rhombohedral NaZn₄P₃ (R-3m); rev-vdW-DF2; energy of formation: -0.29 eV/atom
tetragonal ThB₄ (P4/mbm); PBEsol, Reuss's bound at 300 K; Reuss bulk modulus at 300 K by PBEsol: 202.6 GPa
paracelsian (BaAl₂Si₂O₈); DFT (r2SCAN) (remark: without LO-TO splitting); top optical phonon: 1092 cm-1
orthorhombic SrCaTi₂O₆ (Ama2); G0W0 with spin-orbit coupling; calculated band gap: 3.92 eV
rhombohedral Ni₃CdGaS₂ (R-3m); DFT (r2SCAN); largest atomic moment: 0.29 μB; magnetisation: 0.00 T; size of the spin polarisation at Fermi level: 0.0 %; lead of parallel spins over the best other order: -8.1 meV per magnetic atom
tetragonal Cu₃Ga₃SiSe₈ (P-4); Boltzmann equation in r2SCAN; share of the lattice thermal conductivity that is tunnelling between modes at 300 K by the Boltzmann equation in r2SCAN: 2 %; mean lattice thermal conductivity in r2SCAN at 300 K: 6 W/(m K); ratio of the best direction's lattice thermal conductivity to the worst's at 300 K by the Boltzmann equation in r2SCAN: 1.13; lattice thermal conductivity in its worst direction at 300 K by the Boltzmann equation in r2SCAN: 5.72 W/(m K); mean width of the phonons, as a share of their frequency, at 300 K by the Boltzmann equation in r2SCAN: 1.6 %
tetragonal YSn₄As₅ (I4/m); DFT (r2SCAN); logarithmic mean energy of the phonons that couple in r2SCAN: 11.6 meV; London penetration depth without defects: 57 nm; coherence length without defects in r2SCAN: 331 nm; spread of the superconducting gap over the Fermi surface in r2SCAN: 25 %; product of λ and the phonons' mean square energy in r2SCAN: 103 meV²
tetragonal PbBrCl (P4/nmm); r2SCAN+rVV10 (remark: without LO-TO splitting); top optical phonon: 233 cm-1
hexagonal K₂AgBi (P6₃/mmc); r2SCAN+rVV10; energy of formation: -0.33 eV/atom
Heusler Ni2ZrIn (Fm-3m); DFT (r2SCAN); volume: 15.4 Å³/atom
ThOTe (P4/nmm); hybrid DFT (HSE06); calculated least direct gap: 0.89 eV; vs expt.: optical gap 1.45 eV (at an unstated temperature, by optical absorption, on a single crystal)
hexagonal MgNi₃B₂ (P6₂22); DFT (r2SCAN); energy of formation: -0.39 eV/atom